AgCo in P-6m2, no. 187, -3% uniaxial strain along [11-20]; PBEsol; theoretical E_gap: 0.0 eV
ZnSn4S5 in I4/mmm, no. 139; MACE-MPA-0 (machine-learned potential); formation energy per atom: -0.4 eV atom⁻¹
perovskite CdCsF3; r2SCAN; theoretical E_gap: 4.1 eV
WMoS2Se2, sheet, +1.5% biaxial strain in its plane; PBE; EA: 4.2 eV
Cs3Co2F9 in P63/mmc; PBE+U; cell volume per atom: 19 Å³ per atom
hcp Mg in P63/mmc, at 2 GPa; r2SCAN; relative change in volume ΔV/V0: -4.440 %
Al12Mo in Im-3, no. 204; MACE-MPA-0 (machine-learned potential); cell volume per atom: 16 Å³ per atom
GeZrO4 in P-4m2, no. 115; r2SCAN; formation energy per atom: -2.5 eV atom⁻¹
H4NF in P63mc, +0.5% biaxial strain in the (0001) plane; r2SCAN; me*: 0.63 m_0
AlLaO3 in I4/mcm, no. 140, +3% shear strain between [110] and [001]; PW91; me*: 0.66 m_0
cubic perovskite HfSrO3; PBEsol; cell volume per atom: 14 Å³ per atom
TaS2 in P-3m1, on the lattice of HfS2; r²SCAN+rVV10; density of states N(E) averaged over approximately EF ± 0.2 eV: 0.767 states/eV per atom; mean Fermi velocity ⟨vF⟩: 3.961 10⁵ m/s
PbSnO3 in Amm2, +1.5% biaxial strain in the (010) plane; PBE; theoretical E_gap: 0.7 eV [experiment: unstrained PbSnO3 (Fd-3m): band gap 2.8 eV (powder, UV-vis diffuse reflectance)]
WTa2CN2 in Amm2, no. 38; PET-OMAD-S (machine-learned potential); cell volume per atom: 11 Å³ per atom
ordered In0.5Al0.5As0.5P0.5 in Pmm2, no. 25; MACE-MPA-0 (machine-learned potential) (remark: without LO-TO splitting); ω_max(Γ): 382 cm⁻¹
tetragonal TiCaO3 in I4/mcm, no. 140; PBEsol (remark: doubtful); me*: 0.73 m_0
PtSnSe4 in P-3m1, no. 164; PBE (remark: doubtful: it includes the strain energy of another functional's geometry); formation energy per atom: -0.3 eV atom⁻¹
ordered Na0.5Li0.5GaSe2 in C2221, no. 20, +1.5% uniaxial strain along [010]; PBEsol; me*: 0.25 m_0
CoNiAl2 in P2/m; MACE-MPA-0 (machine-learned potential) (remark: without LO-TO splitting); ω_max(Γ): 348 cm⁻¹
ordered PbS0.5Se0.5 in Pmmn, no. 59, at 1.5 GPa; LDA; cell volume per atom: 25 Å³ per atom
AlCoPt in P3m1, no. 156; PBEsol; density of states N(E) averaged over approximately EF ± 0.2 eV: 0.943 states/eV per atom; mean Fermi velocity ⟨vF⟩: 2.824 10⁵ m/s; spin polarisation of the electronic states near the Fermi level: -36.28 %; maximum site-projected spin moment: 0.885 Bohr magnetons
ordered Mg0.5Cd0.5Se0.75Te0.25 in Cm, no. 8, -1.2% biaxial strain in the (001) plane; HSE06@PBE; theoretical minimum direct band gap: 1.706 eV
Mn4ScLuO8 in C2/m, no. 12; PET-OMat-S (machine-learned potential) (remark: not the ground state); cell volume per atom: 13 Å³ per atom
BiNb in I41md, no. 109, +1.6% biaxial strain in the (001) plane; PBE; strain energy: 6.738 meV atom⁻¹; average in-plane stress (tensile positive): 2.981 GPa